DFT results

tetragonal BaPd2As2 [P4/mmm] was studied in DFT (r2SCAN), where its volume per atom equals 22.3 Å³ per atom.
Within PET-OMat-S (machine-learned potential), tetragonal Ba2NbTiO6 [P4/mmm] (shear strain of +3.6% between the [100] and [001] directions) is found to have a total energy per atom referenced to zero strain of 5.323 meV atom⁻¹ and a shearing stress (τ) of 3.434 GPa.
Within PET-OMAD-S (machine-learned potential), MgLiSn [F-43m] (+3% uniaxial strain along [111]) is found to have a volume per atom of 21.7 Å³ per atom.
monoclinic BaBiO3 [C2/m] ((010) in-plane biaxial strain of -1.2%) was studied in DFT (r2SCAN), where its computed band gap equals 0.27 eV.
D022 TaAl3 (-2% strain applied along the [110] axis) was studied in DFT (PBEsol), where its volume per atom equals 15.4 Å³ per atom. In the lab, unstrained TaAl3 (I4/mmm) shows a volume of 15.75 Å³/atom (293 K, diffraction).
Within HSE06@PBE, monoclinic ordered GeS0.25Se0.75 [Pm] ((001) in-plane biaxial strain of +2.4%) is found to have a computed band gap of 1.49 eV. Experimentally, GeS0.25Se0.75 (alloy, Pnma) has a band gap of 1.27 eV (nanostructure, diffuse reflectance).
Within MACE-MPA-0 (machine-learned potential), tetragonal NaBiTe2 [I4_1/amd] is found to have a volume per atom of 33.1 Å³ per atom.
6H-ZnSe [P63mc] (-1.5% uniaxial strain along [1-100]) was studied in Stillinger-Weber (force field), where its volume per atom equals 22.6 Å³ per atom. Measurements on unstrained ZnSe (F-43m) find a volume of 22.55 Å³/atom (diffraction).